Computed values

[PBE+D3(BJ)] Sn4Se5S3 (Cm): formation energy = -0.43 eV per atom
[SevenNet-l3i5 (machine-learned potential)] Pb3Ge5 (P3m1) (remark: doubtful: it relaxed to a cell whose proportions differ from the given one's by over 8%): K0 = 48 GPa
[PET-OMat-S (machine-learned potential)] B2 RuAl (Pm-3m), on the lattice of RuSi: K0 = 263 GPa [expt.: unstrained RuAl (Pm-3m): bulk modulus 208 GPa (polycrystal, experimental column of Table 8)]
[DFT (PBE)] Pb2ZrSnO6 (Fm-3m): cell volume per atom = 14.3 Å^3/atom
[SevenNet-0 (machine-learned potential)] Co8SiGe3 (P-6m2): formation energy = -0.21 eV per atom
[PET-MAD-S 1.6+D3(BJ) (machine-learned potential)] t-tellurium, (11-20) biaxial strain, ε = +1.5%: cell volume per atom = 35.2 Å^3/atom [expt.: unstrained Te (P3121): volume 33.99 Å³/atom (diffraction)]
[DFT-LDA] In2Ga3Al3N8 (Pm): directionally averaged hole effective mass (harmonic mean) = 0.546 m_e
[DFT (r2SCAN)] HZO (I41/a), (001) plane strained biaxially by +3%, remaining dimensions unchanged: conduction-band effective mass = 0.89 m_e
[optB86b-vdW] HfZrS2Se2, sheet, -2% biaxial strain in its plane: valence band maximum below the vacuum level = 5.77 eV
[HSE06@PBE] BiSbSe3, sheet, uniaxial Δa/a0 = -1%, with a the shortest lattice vector (remark: doubtful): valence band maximum below the vacuum level = 5.95 eV
[mBJ] MgZnO2 (Cm), (001) biaxial strain, ε = +3%: calculated direct band gap = 3.622 eV [expt.: MgZnO2 (alloy, P63mc): band gap 4.5 eV (film)]
[MACE-MPA-0 (machine-learned potential)] Ge3Sn3N8 (P-6): frequency of the lowest Γ-point optical mode (negative values denote imaginary frequencies) = -82.70 cm^-1